Simulation summary

Compound; Symmetry; measured; Method; Result
CeSi (cerium monosilicide); Pnma; saturation moment per atom = 0.875 μB (orthorhombic FeB-type, single crystal); DFT-r2SCAN; "net magnetization 0.35 T; spin polarisation at the Fermi level 16 %"
AuCm₃O₆; P-1; -; r²SCAN shifted to the HSE06 gap; "long-wavelength index of refraction 2.27; electronic contribution to the dielectric constant 5.15; refractive index at 589 nm 2.37; Δn (long-wavelength limit) 0.287; double refraction for 589 nm light 0.371; reciprocal dispersive power 13"
LaCoAsO6; C2; -; r²SCAN+U; Co local moment 0.91 Bohr magnetons
CsLiNpCl₆; P-31c; -; r²SCAN+U; "magnitude of ms(Np) with SOC 2.73 Bohr magnetons; total spin moment M_spin with spin–orbit coupling (SOC) 2.87 μB per formula unit"